Simulation summary

Crystal, Space group, Case, Theory, Remark, Result, observed
weissbergite (thallium antimony sulfide), -, -, r2SCAN+D3, -, calculated smallest valence-to-conduction band separation at the same k-point 1.59 eV, "smallest direct gap = 1.69 eV (300 K, reflectivity)"
Dy2O3, Ia-3, on the r2SCAN structure, PBEsol-1/2, 4f levels left out, calculated bandgap 6.65 eV, band gap = 5.0 eV
cubic lutetium mononitride, "Fm-3m, No. 225", -, SCAN, -, ΔHf -2.04 eV atom⁻¹, formation enthalpy = -72.2 kcal/mol (NaCl type)
hexagonal intermetallic LaOs2, "P63/mmc, No. 194", -, LDA, -, volume per atom 18.3 A^3/atom, LaOs2 (Fd-3m): volume = 19.29 Å³/atom (diffraction)
L12 LuPt3, -, -, HSE, -, ΔHf -1.16 eV atom⁻¹, -
rhombohedral Bi2Te3, R-3m, on the r2SCAN+rVV10 structure, PBE0, -, calculated bandgap 1.38 eV, "band gap = 0.13 eV (rhombohedral tetradymite, earlier experiments)"
cubic barium fluoride, "Fm-3m, No. 225", -, GGA-PBEsol, -, ΔHf -3.91 eV atom⁻¹, "formation enthalpy = -1207.1 kJ/mol, or -4.1703 eV/atom (298 K)"
cubic perovskite potassium nickel trifluoride, -, -, GGA-PBEsol, -, bulk elastic modulus 87 GPa, bulk modulus = 85.1 GPa (adiabatic)
monoclinic osmium(VIII) oxide, "C2/c, No. 15", -, GGA-PBE, -, cell length a 10.118 Å; unit-cell edge length b 5.056 Å; lattice constant c 9.391 Å; β 116.21 °, -
chalcopyrite CuInS2, I-42d, -, r2SCAN+D4, -, P-wave velocity 4.83 km/s; transverse speed of sound 2.37 km/s; Debye temperature θD 284 K, Debye temperature = 273 K (T -> 0 K)
Ga4SnSe7, Pc, -, "HSE06, corrected for spin-orbit coupling", -, calculated bandgap 2.47 eV, band gap = 2.55 eV
SrBi2O6, P-31m, -, B3LYP, -, cell length a 5.614 Å; lattice constant c 5.427 Å, "a = 5.541, c = 5.34 Å (diffraction)"
orthorhombic perovskite sodium manganese trifluoride, -, -, rVV10, -, volume per atom 12.8 A^3/atom, volume = 12.76 Å³/atom (diffraction)
Sr2YbNbO6, P21/c, -, B3LYP, -, cell length a 5.822 Å; unit-cell edge length b 5.885 Å; lattice constant c 10.087 Å; β 125.06 °, "a = 5.79, b = 5.817 Å (295 K, neutron powder diffraction, on the paper's own axes)"
Cu2MnAl Heusler alloy, -, -, PBE0, -, ΔHf -0.22 eV atom⁻¹, -
C14 CaMg2, -, -, vdW-DF2, -, volume per atom 28.2 A^3/atom, volume = 28.62 Å³/atom (diffraction)